First-principles data

compound & symmetry & case & experiment & method & V/N [Å³/atom] \\
\hline
Ti4In2CO & P-3m1, trigonal & - & - & WC & 14.4 \\
VPd2Pt & P4/mmm, tetragonal & - & - & HISS & 14.8 \\
Ga3NO3 & R-3m, rhombohedral & - & - & r2SCAN & 10.2 \\
BaPd2Si & R-3m & - & - & HSE06 & 22.6 \\
Pd & Fm-3m, cubic & +3.6% uniaxial strain along [110] & unstrained Pd (Fm-3m): volume = 14.71 Å³/atom (diffraction) & MACE-MPA-0 (machine-learned potential) & 15.7 \\
CdZn4O5 & R3m & +3% biaxial strain in the (0001) plane & - & HSE06 & 13.2 \\
Ba2LiAuAs2 & P-6m2 & -2% biaxial strain in the (10-10) plane & - & PET-OMat-S (machine-learned potential) & 27.2 \\
BiSBr & P2_1/m, monoclinic & -1.6% biaxial strain in the (100) plane & unstrained BiSBr (Pnma): volume = 26.00 Å³/atom (diffraction) & MACE-MPA-0+D3(BJ) (machine-learned potential) & 29.9 \\